compound & space group & case & experiment & functional & remark & result \\
\hline
Mg$_{2}$MnSe$_{3}$ & Cm & neutral Mg-site vacancy (V$_{Mg}$), supercell size: 30 atoms, reference: pure elements & - & BLYP & not the ground state; doubtful: it includes the strain energy of another functional's geometry & formation enthalpy 3.88 eV \\
In$_{4}$Al$_{4}$PAs$_{7}$ & R3m & neutral As-site vacancy (V$_{As}$) (site 5 of 7), 48-atom simulation cell & - & r2SCAN+D3(BJ) & doubtful: the moment doesn't fit the electron count, so bands are partly filled on this k-mesh & net spin magnetization integrated over the cell 0.875 Bohr magnetons; largest local spin magnetic moment μ$_{spin}$ 0.094 Bohr magnetons \\
CdZnIn4O8 & R3m & neutral Cd-on-Zn antisite, 56-atom cell & - & DD-r2SCANH & - & calculated largest energy gap near the Fermi level 2.780 eV; calculated occupied-unoccupied gap 2.780 eV \\
Y$_{2}$CrMnO$_{6}$(010) slab & P2$_{1}$/c & 5.6 Å thick film & - & DFT-r2SCAN & not the ground state & net spin moment 0.70 μB/atom \\
CaNiPN & P4/nmm & (100) surface, 10.9 Å film & - & WC & - & calculated bandgap 0.00 eV \\
PdSn$_{4}$ & P4/nbm & - & PdSn4 (Ccce): formation enthalpy = -135 kJ/mol & PET-OMAD-S (machine-learned potential) & - & enthalpy of formation -0.30 eV atom⁻¹ \\
ScHf$_{2}$Zr$_{4}$ & R$\bar{3}$m & - & - & DFT-PBEsol & - & compression modulus 94 GPa \\
Ba2LaAu & P4mm & (110) surface, 8.3 Å film & - & HSEsol+SOC & - & density of states N(E) averaged over approximately E$_{F}$ ± 0.2 eV 1.106 states/eV per atom \\
cubic Li$_{2}$S & - & Zn on the Li site (Zn$_{Li}$), 1 in every 32 substituted & - & DFT-r2SCAN & doubtful: the moment doesn't fit the electron count, so bands are partly filled on this k-mesh & net spin magnetization integrated over the cell 0.776 Bohr magnetons; largest local spin magnetic moment μ$_{spin}$ 0.083 Bohr magnetons \\
ZrRhAs(110) slab & F$\bar{4}$3m & 6.4 Å thick film & - & HLE17 & - & workfunction 4.38 eV \\
In2Al2PSbAs2 & Cmm2 & - & - & MACE-MPA-0 (machine-learned potential) & - & polycrystalline longitudinal sound velocity 4.641 km s⁻¹; transverse sound velocity v$_{t}$ of the polycrystalline aggregate 2.439 km s⁻¹; Debye temperature derived from elastic moduli 270.7 K \\
Sr$_{2}$PdCuAs$_{2}$(11$\bar{2}$0) slab & P$\bar{6}$m2 & 8.4 Å thick film & - & HSEsol & - & density of states N(E) averaged over approximately E$_{F}$ ± 0.2 eV 0.262 states/eV per atom \\
LaAuS$_{2}$ & C2/m & - & - & MACE-MPA-0 (machine-learned potential) & - & V/N 28.9 Å^3/atom \\
moncheite (PtTe$_{2}$) & - & Ru on the Pt site (Ru$_{Pt}$), 1 in every 9 substituted & - & DFT-r2SCAN & - & density of states N(E) averaged over approximately E$_{F}$ ± 0.4 eV 0.307 states/eV per atom \\
BaSrCdPBi & Cmc21 & (100) surface, 9.2 Å film & - & DFT-HSE06 & - & ionisation energy 3.61 eV \\
LaNi$_{2}$Ga & R$\bar{3}$m & Co on the Ni site (Co$_{Ni}$), 1 in every 16 substituted & - & DFT (LDA) & doubtful: it includes the strain energy of another functional's geometry & energy of substitution 0.32 eV \\
HfRuPtSi2 & I-4m2 & neutral Ru-on-Pt antisite, 45-atom cell, from the pure elements & - & r2SCAN+SOC & - & formation enthalpy 0.13 eV \\
Hf$_{2}$ZnIn(110) slab & P4/mmm & 6.4 Å thick film & - & DFT-HSE06 & - & density of states N(E) averaged over approximately E$_{F}$ ± 0.2 eV 0.705 states/eV per atom \\
Sc$_{8}$PdCu$_{2}$(110) slab & C2/m & 8.9 Å thick film & - & DFT-r2SCAN & - & density of states N(E) averaged over approximately E$_{F}$ ± 0.2 eV 1.290 states/eV per atom \\
Hf$_{2}$Zr$_{3}$N$_{5}$(110) slab & I4/mmm & 9.1 Å thick film & - & HISS & doubtful: it includes the strain energy of another functional's geometry & surface energy σ 1.74 J/m² \\
Er2O2Se & P-3m1 & - & - & MS-PBEl & - & net spin moment 1.20 μB/atom \\
AgSeO3 & P-1, #2 & - & - & r2SCAN+D3(BJ) & - & enthalpy of formation -0.45 eV atom⁻¹ \\
ScCoGa$_{3}$ & Pm$\bar{3}$m & Si on the Ga site (Si$_{Ga}$) (14-fold site), 1 in every 18 substituted & - & DFT-r2SCAN & - & energy of substitution 0.15 eV \\
BaCo2B2 & I4/mmm & neutral C interstitial, 25-atom cell, from the pure elements & - & DFT-PBEsol & - & formation enthalpy 0.84 eV \\
TiCoGe & P31m & Mo on the Ge site (Mo$_{Ge}$) (next to 3 Co and 6 Ti), 1 in every 9 substituted & - & DFT-HSE06 & - & density of states N(E) averaged over approximately E$_{F}$ ± 0.4 eV 0.383 states/eV per atom; spin polarization near the Fermi level 7.18 %; net spin magnetization integrated over the cell 11.5 Bohr magnetons; largest local spin magnetic moment μ$_{spin}$ 1.701 Bohr magnetons \\
Ru$_{2}$AlP & Cmcm & - & - & DFT-HSE06 & - & density of states N(E) averaged over approximately E$_{F}$ ± 0.2 eV 0.195 states/eV per atom \\
ScNbGe & I4/mmm & (001) surface, 7.4 Å film & - & HSE12 & - & calculated bandgap 0.00 eV \\
MnFe$_{3}$Al$_{4}$ & P4/mmm & Co on the Fe site (Co$_{Fe}$) (site 2 of 2), 1 in every 12 substituted & - & MACE-MPA-0 (machine-learned potential) & - & energy of substitution -0.55 eV \\
AgInSn(11$\bar{2}$0) slab & R3m & 5.0 Å thick film & - & HSE12s & - & workfunction 4.03 eV \\
Fe6CoSi & P4/mmm & neutral Co vacancy, 32-atom cell, from the pure elements & - & DFT-r2SCAN & - & formation enthalpy 2.50 eV \\
wurtz-stannite Ag$_{2}$CdGeS$_{4}$ & - & Fe on the Ag site (Fe$_{Ag}$), 1 in every 8 substituted & - & TM & doubtful: it includes the strain energy of another functional's geometry & energy of substitution 0.40 eV \\
Ag$_{2}$SiSTe$_{2}$ & Cmc2$_{1}$ & - & - & DFT-HSE06 & - & optical transition energy (median) 4.971 eV \\